With HSE06, we obtain for ScSb5O14 (No. 4) a computed band gap of 2.70 eV.
With HSE06, we obtain for Ca3Cd2As2Se2 (No. 166) a computed band gap of 1.89 eV.
With r2SCAN+rVV10, we obtain for CdIn2SnP4 (No. 121) a computed band gap of 0.93 eV.
With HSE06+D3, we obtain for niobium trisulfide-I (No. 2) a computed band gap of 0.97 eV. Experimentally, NbS3 (P-1) has a band gap of 1.0 eV (photoconduction edge).
Calculations on Sc3AlO6 (No. 148) with HSE06 yield a computed band gap of 6.31 eV.
With r2SCAN+rVV10, we obtain for Yb5Te4S (R-3m) a computed band gap of 0.00 eV.
With HSE06, we obtain for CaSi4O9 (No. 2) a computed band gap of 6.72 eV.
With r²SCAN, we obtain for Tl9BiTe6 (No. 87) (without spin polarization) a computed band gap of 0.84 eV.